Simulation summary

HfTa2SnSe8 [P2/m, no. 10] | r²SCAN+D3(BJ) | volume 24.6 Å^3/atom
PdAg8 [I4/mmm] | EAM (force field) | volume 16.8 Å^3/atom
InGaAl3As3Sb2 [C222, no. 21] | PET-OMat-S+D3(BJ) (machine-learned potential) | volume 26.4 Å^3/atom
Cs8K2Cu2O4TeS [I4/mmm, no. 139] | GAM | volume 37.7 Å^3/atom
NbVCr4 [F-43m] | r²SCAN | volume 13.0 Å^3/atom
ilmenite-type SnTiO3 [R-3, no. 148] | rVV10 | volume 15.7 Å^3/atom
MgHg2S3 [Cm, no. 8] | PBEsol | volume 24.4 Å^3/atom
CrB-type strontium monogermanide | PBEsol | volume 27.9 Å^3/atom [experiment: volume = 28.46 Å³/atom (diffraction)]
Ba5SrTa2N6 [Amm2] | HSE06 | volume 22.7 Å^3/atom
MgTiIrAl [F-43m, no. 216] | r²SCAN+SOC | volume 15.0 Å^3/atom
Ga4SnSb2S [Fmm2, no. 42] | r²SCAN | volume 27.0 Å^3/atom
PtPdNi2Ge4 [Pm] | r²SCAN | volume 14.8 Å^3/atom
LaCN2Cl [P2_1/m, no. 11] | r²SCAN | volume 16.0 Å^3/atom [experiment: volume = 15.92 Å³/atom (diffraction)]
MnNiSe3 [R-3] | MACE-MPA-0 (machine-learned potential) (remark: not the ground state) | volume 19.0 Å^3/atom
CuC4NH3I [P-1, no. 2] | MACE-MPA-0+D3(BJ) (machine-learned potential) | volume 13.5 Å^3/atom
LaCN2F [P2_1/m, no. 11] | r²SCAN+rVV10 | volume 13.3 Å^3/atom